First-principles data

TiMnCo2Ir2In2 (P-4m2)
functional: r²SCAN
mean Bader charge (Ti): 1.50 e
mean Bader charge (Mn): 0.76 e
mean Bader charge (Co): -0.13 e
mean Bader charge (Ir): -1.54 e
mean Bader charge (In): 0.54 e

tetragonal Cu1 Ga1 Si1 Ti1 (No. 129)
functional: r²SCAN
mean Bader charge (Ti): 1.31 e
mean Bader charge (Cu): -0.31 e
mean Bader charge (Ga): -0.32 e
mean Bader charge (Si): -0.68 e

rhombohedral Mg1 O2 V1 (No. 166)
functional: r2SCAN+U shifted to the HSE06 gap
onset of direct absorption at 1 per μm: 3.93 eV
theoretical onset above band gap: 0.78 eV
onset of direct absorption at 10 per μm: 4.24 eV
direct absorption at 589 nm: 0.00 per μm
efficiency of an ideal solar cell 0.5 μm thick by direct absorption: 0.1 %

cubic Co1 Ga1 Rh1 V1 (No. 216)
functional: r²SCAN
plasma frequency: 0.84 eV
rms Fermi velocity: 1.69 ×10⁵ m/s
resistivity times mean free path: 137 ×10⁻¹⁶ Ω m²
spin polarisation of current: 100 %

trigonal Ag1 Cl6 Cs1 Mo1 (No. 149)
functional: r2SCAN+U+rVV10
energy of formation: -1.24 eV per atom

monoclinic Ge2 O6 Ti1 (No. 15)
functional: r²SCAN
volume: 12.9 Å³ per atom

Pd4Cu3Ge2 (C2/m)
functional: r²SCAN
electrons per atom (filled shells, Ge 4p): 2.9
band centre from the Fermi level (filled shells, Ge 4p): -4.54 eV

hexagonal Ga3 Mg2 Ru1 (No. 194)
functional: r²SCAN
electrons per atom (filled shells, Ru 4d): 7.7
band centre from the Fermi level (filled shells, Ru 4d): -2.18 eV
electrons per atom (filled shells, Ga 4s): 1.1
band centre from the Fermi level (filled shells, Ga 4s): -6.91 eV
electrons per atom (filled shells, Ga 4p): 2.6
band centre from the Fermi level (filled shells, Ga 4p): -3.85 eV

tetragonal Al1 La2 Zn7 (No. 115)
functional: r²SCAN
colour CIELAB (L*): 79
colour CIELAB (a*): 0.00
colour CIELAB (b*): -1
colour CIELAB (C*): 2

tetragonal Co1 Sb5 Zr10 (No. 97)
functional: r²SCAN
energy of formation: -0.72 eV per atom

grossular (Ca$_3$Al$_2$Si$_3$O$_{12}$)
functional: r²SCAN
elastic constant (C11): 325 GPa
elastic constant (C12): 93.6 GPa
elastic constant (C44): 104 GPa
experiment: C11 = 322 GPa (295 K, Brillouin scattering), C12 = 91 GPa (295 K, Brillouin scattering), C44 = 102.9 GPa (grossular garnet, single crystal, 300 K)

tetragonal Bi2 Pd1 Ru1 Zr2 (No. 122)
functional: r²SCAN
energy of formation: -0.62 eV per atom

orthorhombic In1 Pd2 (No. 62)
functional: r²SCAN
energy of formation: -0.57 eV per atom
experiment: formation enthalpy = -181.2 kJ/mol (powder, 320 K, liquid-tin solution calorimetry)

tetragonal Al1 Ga2 Ta1 (No. 119)
functional: r²SCAN
states at Fermi level with spin-orbit coupling: 0.12 per eV per atom

trigonal Ba3 Mo1 O9 Yb2 (No. 164)
functional: r2SCAN shifted to the HSE06 gap
onset of direct absorption at 1 per μm: 3.08 eV
theoretical onset above band gap: 0.01 eV
onset of direct absorption at 10 per μm: 3.99 eV
direct absorption at 589 nm: 0.00 per μm
efficiency of an ideal solar cell 0.5 μm thick by direct absorption: 3.0 %

tetragonal Ca1 Ir1 Zr1 (No. 129)
functional: r²SCAN
unscreened plasma energy of free electrons: 3.21 eV
least unscreened plasma energy over polarisations: 1.96 eV
lowest plasmon: 12.56 eV
plasmonic quality −ε1/ε2 at 633 nm: 0.10
sunlight absorbed by an opaque piece: 52 %
daylight through a 10 nm film: 41 %

LiTlMnBr4 (I-4)
functional: r2SCAN+U+rVV10
field gradient Vzz (Mn): 8.25 ×10²¹ V/m²
field gradient's asymmetry (Mn): 0.00
quadrupole coupling size (Mn): 65.8 MHz
highest NQR line (Mn): 19.8 MHz
field gradient Vzz (Br): 11.8 ×10²¹ V/m²
field gradient's asymmetry (Br): 0.48

orthorhombic Ga2 K3 Sb2 (No. 71)
functional: r2SCAN+rVV10
volume: 33.6 Å³ per atom

K2UMoO6 (I4/mmm)
functional: r2SCAN+U
electrons per atom (filled shells, Mo 4d): 3.7
band centre from the valence band top (filled shells, Mo 4d): -3.69 eV
electrons per atom (filled shells, O 2p): 4.7
band centre from the valence band top (filled shells, O 2p): -3.32 eV

hexagonal Al1 Hf1 Pt2 (No. 194)
functional: r²SCAN
reflectance (450 nm): 40 %
reflectance (550 nm): 34 %
reflectance (633 nm): 42 %
reflectance (650 nm): 44 %

Cs2KPa2O7 (I4/mmm)
functional: r²SCAN
field gradient Vzz (Cs): 1.76 ×10²¹ V/m²
field gradient's asymmetry (Cs): 0.00
quadrupole coupling size (Cs): 0.146 MHz
highest NQR line (Cs): 0.031 MHz
field gradient Vzz (K): -0.26 ×10²¹ V/m²
field gradient's asymmetry (K): 0.00

filled skutterudite LaCo$_4$P$_{12}$
functional: r²SCAN
permittivity at 633 nm (ε1): 19
permittivity at 633 nm (ε2): 6.5

LaBi3 (Cmcm)
functional: r2SCAN+rVV10
mean Bader charge (La): 1.39 e
mean Bader charge (Bi): -0.46 e

monoclinic C$_4$H$_6$N$_3$NaO$_6$ (No. 14)
functional: r2SCAN+rVV10
volume: 9.9 Å³ per atom
experiment: volume = 10.50 Å³/atom (293 K, diffraction)

monoclinic Al4 Cu2 Zr1 (No. 11)
functional: r²SCAN
remark: metallic, and in good metals electrons carry most of the heat
bulk over shear modulus: 1.61
longitudinal sound speed: 6.46 km/s
transverse sound speed: 3.76 km/s
mean sound speed: 4.18 km/s
Debye temperature: 501 K
minimum lattice thermal conductivity: 1.3 W/(m K)

cubic Al4 Pt4 Sr3 (No. 217)
functional: r²SCAN
absorption of a small sphere in water (400 to 700 nm): 22 μm²/μm³
absorption of a small sphere in water (700 to 1350 nm): 7.0 μm²/μm³

ScNi2B2 (I4/mmm)
functional: r²SCAN
unscreened plasma energy of free electrons: 4.42 eV
least unscreened plasma energy over polarisations: 3.93 eV
lowest plasmon: 8.38 eV
plasmonic quality −ε1/ε2 at 633 nm: 0.59
sunlight absorbed by an opaque piece: 35 %
daylight through a 10 nm film: 29 %

hexagonal Co3 Ge1 Zr2 (No. 194)
functional: r²SCAN
nearest neighbours (Co–Ge): 2.44 Å
nearest neighbours (Zr–Co): 2.79 Å

cubic Ba12 In3 O4 (No. 204)
functional: r2SCAN+rVV10
plasma frequency: 1.68 eV
rms Fermi velocity: 2.63 ×10⁵ m/s
resistivity times mean free path: 48.4 ×10⁻¹⁶ Ω m²

monoclinic ordered K$_{1.5}$Na$_{0.5}$NpSe$_3$ (No. 12)
functional: r2SCAN+rVV10
sizes of spin moments (with spin-orbit coupling, Np): 2.88 μB

orthorhombic Ta1 Ti1 Zn1 (No. 67)
functional: r²SCAN
absorption of a small sphere in water (400 to 700 nm): 14 μm²/μm³
absorption of a small sphere in water (700 to 1350 nm): 5.0 μm²/μm³

monoclinic F1 Li5 O4 V1 (No. 9)
functional: r2SCAN+U
energy of formation: -2.44 eV per atom